{"compound": "AlN₅Sc₄", "space_group": "I4/mmm, No. 139", "method": "SevenNet-l3i5+D3(BJ) (machine-learned potential)", "bulk modulus [GPa]": 220}
{"compound": "boron antimonide", "space_group": "P-6m2, No. 187", "method": "DFT (LDA)", "bulk modulus [GPa]": 54}
{"compound": "MgSiO3", "space_group": "Cm", "experiment": "MgSiO3 (perovskite, Pnma): bulk modulus = 261 GPa (powder, 300 K, Birch-Murnaghan fit to XRD P-V-T data)", "method": "DFT-PBEsol", "bulk modulus [GPa]": 84}
{"compound": "In2GaAs3", "space_group": "P3m1", "system": "on the lattice of In2GaP3", "method": "DFT-PBE", "bulk modulus [GPa]": 86}
{"compound": "cubic Laves phase Au₂Na", "method": "DFT-PBEsol", "bulk modulus [GPa]": 87}
{"compound": "AgW₃", "space_group": "P2/m, No. 10", "method": "PET-OMat-S (machine-learned potential)", "bulk modulus [GPa]": 228}
{"compound": "CaCd2ZnO4", "space_group": "Cm", "method": "MACE-MPA-0 (machine-learned potential)", "bulk modulus [GPa]": 88}
{"compound": "K₂S₆Sb₂Zr", "space_group": "P-3, No. 147", "method": "DFT-PBEsol", "bulk modulus [GPa]": 33}
{"compound": "rock-salt TaC", "space_group": "Fm-3m", "experiment": "bulk modulus = 283 GPa (rock salt, single crystal, from measured single-crystal elastic constants)", "method": "DFT-PBEsol", "bulk modulus [GPa]": 346}
{"compound": "TiNiSi4", "space_group": "P4/mmm", "method": "DFT-PBEsol", "bulk modulus [GPa]": 149}
{"compound": "CdGa₄O₈Zn", "space_group": "F-43m, No. 216", "method": "MACE-MPA-0 (machine-learned potential)", "bulk modulus [GPa]": 158}
{"compound": "GeO₆Sb₂", "space_group": "R3, No. 146", "system": "at the lattice parameters of SnSb₂O₆", "method": "SevenNet-l3i5 (machine-learned potential)", "bulk modulus [GPa]": 33}